PET-OMat-S (machine-learned potential) predicts that tetragonal NaAg₄I₅ [No. 139] (remark: without LO-TO splitting) has a top optical phonon of 153 cm-1.
DFT (r2SCAN) predicts that trigonal CsLuSe₂ [No. 164] (remark: without LO-TO splitting) has a top optical phonon of 170 cm-1.
DFT (PBEsol) predicts that tetragonal Ti₂Mo₂Ru [No. 139] (remark: without LO-TO splitting) has a top optical phonon of 336 cm-1.
hybrid DFT (HSE06) predicts that cubic barium disilicide [No. 212] (+2% (111) biaxial strain) (remark: without LO-TO splitting) has a top optical phonon of 357 cm-1. Experimentally, BaSi2 (orthorhombic, Pnma) has a highest zone-centre phonon of 486 cm⁻¹ (film, Raman microscopy).
PET-MAD-S 1.6 (machine-learned potential) predicts that kesterite Ag2ZnGeS4 [I-4] (remark: without LO-TO splitting) has a top optical phonon of 355 cm-1.
DFT (PBEsol) gives orthorhombic TiMo₅ [No. 65] (remark: without LO-TO splitting) a top optical phonon of 307 cm-1.
DFT (PBEsol) gives monoclinic Ca₃CoC₄ [No. 12] (ε_biax = +1% in the (100) plane, all other strains zero) (remark: without LO-TO splitting) a top optical phonon of 1618 cm-1.
DFT (r2SCAN) gives D022 NbNi₃ ([110] axis strained uniaxially by -0.5%) (remark: without LO-TO splitting) a top optical phonon of 249 cm-1.
DFT (r2SCAN) predicts that rhombohedral Cd₄ZnSSe₄ [No. 160] (remark: without LO-TO splitting) has a top optical phonon of 282 cm-1.
DFT (r2SCAN) predicts that trigonal MgCd₄ZnSe₆ [No. 156] (remark: without LO-TO splitting) has a top optical phonon of 306 cm-1.
DFT (r2SCAN) gives monoclinic Pb₂Ge₂PAs₃ [No. 5] (remark: without LO-TO splitting) a top optical phonon of 364 cm-1.
DFT (r2SCAN) predicts that Cu7Si [Fm-3m] (+1% uniaxial strain along [110], other dimensions held) (remark: without LO-TO splitting) has a top optical phonon of 283 cm-1.
DFT (PBEsol) gives monoclinic BeCdSe₂ [No. 8] (under 0.5 GPa pressure) (remark: without LO-TO splitting) a top optical phonon of 507 cm-1.
DFT (PBEsol) gives monoclinic AuGeAs₂ [No. 12] (under 5 GPa pressure) (remark: without LO-TO splitting) a top optical phonon of 223 cm-1.
DFT (r2SCAN) gives VIr [Pmma] (remark: without LO-TO splitting) a top optical phonon of 245 cm-1.
PET-OMat-S (machine-learned potential) gives Zr2Si [I4/mcm] (+0.8% biaxial strain in the (001) plane) (remark: without LO-TO splitting) a top optical phonon of 324 cm-1.
LDA+U predicts that trigonal BeZn₂Te₃ [No. 156] (under 1.5 GPa pressure) (remark: without LO-TO splitting) has a top optical phonon of 489 cm-1.
DFT (PBEsol) predicts that cubic IrRhCdPb [No. 216] (using the IrRhCdGa cell parameters) (remark: without LO-TO splitting) has a top optical phonon of 224 cm-1.
DFT (PBEsol) gives trigonal Ga₂Al₂N₃As [No. 156] (+2% (0001) biaxial strain) (remark: without LO-TO splitting) a top optical phonon of 674 cm-1.
rVV10 gives trigonal Sn₃TiS₂Se₃ [No. 156] (remark: without LO-TO splitting) a top optical phonon of 310 cm-1.
vdW-DF3-opt2 predicts that Pb2TeCl2 [R-3m] (remark: without LO-TO splitting) has a top optical phonon of 172 cm-1.
PET-OMat-S (machine-learned potential) predicts that tetragonal MnCr₇ [No. 139] (remark: without LO-TO splitting) has a top optical phonon of 321 cm-1.
hybrid DFT (HSE06) predicts that tetragonal MgHg₃S₄ [No. 121] (remark: without LO-TO splitting) has a top optical phonon of 333 cm-1.
hybrid DFT (HSE06) gives cubic Pd₇Co [No. 225] (remark: without LO-TO splitting) a top optical phonon of 236 cm-1.